Formula; Symmetry; Case; expt.; Functional; Remark; Result
NbPO5; P4/nmm; +1.6% biaxial strain in the (100) plane; -; DD-RSH-CAM; -; calculated direct gap Eg,dir 7.054 eV
NbRuBi; F-43m; -; -; PBEsol on HSE06 bands + spin-orbit coupling; -; "directionally averaged electron mobility at 300 K 331.3 cm2/V·s; μp at 300 K (isotropic average) 108.0 cm2/V·s"
SrAg2PbS4; I-42m; -; -; GGA-PBEsol; -; density of states within about 0.2 eV of the Fermi energy 0.529 states/eV per atom
WHfSe3Te; P3m1; -; -; r²SCAN+rVV10; -; lowest optical-branch frequency at the BZ center (negative for an imaginary mode) 12.43 1/cm
CaPdAgZn; R3m; -; -; GGA-PBEsol; -; ρ(300 K) 8.5 μΩ cm
NaLiBeS2; Ima2; -; -; HISS; -; calculated band gap 5.62 eV
rhombohedral Ba2BiTaO6; -; at 5 GPa; -; r²SCAN; -; "lattice parameter a 6.035 Å; c-axis lattice parameter 14.50 Å; calculated density 8.283 g/cm³; average nearest-neighbor distance 2.155 Å; minimum first-shell coordination distance d_min of Ta 1.982 Å; longest center-to-vertex distance in the Ta coordination polyhedron 1.982 Å"
fluorite-type NiSi2; -; -; volume 13.17 Å³/atom (diffraction); GGA-PBEsol; -; cell volume per atom 13.0 Å³ per atom
Ti3Pt2Si; P4/mmm; on the lattice of Ti3Pt2Ga; -; HSEsol; without LO-TO splitting; highest phonon wavenumber at q = 0 (without LO–TO splitting) 344 1/cm
Hf3TiCN3; P3m1; -; -; GGA-PBEsol; -; ρ(300 K) 22.9 μΩ cm
Cu2CaGeTe4; I-42m; -; -; HSE; -; calculated band gap 1.43 eV
Ca2PdIn; P4/mmm; -; -; GGA-PBEsol; without LO-TO splitting; highest phonon wavenumber at q = 0 (without LO–TO splitting) 213 1/cm